First-principles data

GW (G0W0@PBE) predicts that tetragonal ordered PbS0.5Se0.5 [P4/nmm] has a calculated band gap of 0.60 eV. Experimentally, PbS0.5Se0.5 (alloy, Fm-3m) has a band gap of 0.33 eV (300 K).

LDA gives rutile-type ZrO2 [P4_2/mnm] (+3.6% equibiaxial strain in (001), other strain components zero) a calculated band gap of 3.34 eV. Measurements on unstrained ZrO2 (P21/c) find a band gap of 5.3 eV.

PBEsol gives orthorhombic In2Ga3AlSb6 [Pmm2] (+2.4% equibiaxial strain in (100), other strain components zero) a calculated band gap of 0.00 eV.

LDA (VWN) predicts that A15 V3Pb [Pm-3n] (-0.8% uniaxial strain along [111]) has a calculated band gap of 0.00 eV. Experimentally, unstrained V3Pb (A15, Pm-3n) has a band gap of 0 eV (a metal, no gap).

revTPSS predicts that trigonal HfTi2MoN4 [P3m1] (at 4.5 gigapascals) has a calculated band gap of 0.00 eV.

GW (G0W0@PBE) predicts that trigonal ordered Ge0.625Si0.375 [P3m1] has a calculated band gap of 0.81 eV.

PBEsol gives trigonal CaCd2P2 [P-3m1] (at 3 gigapascals) a calculated band gap of 1.03 eV. In the lab, CaCd2P2 (P-3m1) at ambient pressure shows a band gap of 1.58 eV (powder, photoluminescence).

LDA gives orthorhombic AgCuSe [Cmcm] a calculated band gap of 0.00 eV.

PBEsol predicts that RbYF4 [R-3m] (on the lattice of KYF4) has a calculated band gap of 7.29 eV.

PBE gives MgZn5S6 [Cm] (+3% uniaxial strain along [001], other dimensions held) a calculated band gap of 2.02 eV.

rev-vdW-DF2 gives trigonal PbGe2C [P3m1] (at 2 gigapascals) a calculated band gap of 0.00 eV.

PW91 gives rhombohedral Zr3CN [R-3] a calculated band gap of 0.00 eV.